First-principles data

With HSE06+D3, we obtain for fcc Ar [Fm-3m] an average volume per atom of 43.8 Å3/atom. Calculations on BiNbO4 [#2] ((010) in-plane biaxial strain of -1%) with r2SCAN yield an average volume per atom of 13.5 Å3/atom. Experimentally, unstrained BiNbO4 (P-1) has a volume of 13.55 Å³/atom (diffraction). With B3PW91, we obtain for ordered Mg0.2Cd0.4Hg0.4Se [#44] a theoretical energy gap of 1.22 eV. Calculations on C8H6N2S6 [#14] (at a pressure of 0.5 GPa) with rVV10 (remark: without LO-TO splitting) yield a highest Γ-point phonon frequency of 3079 1/cm.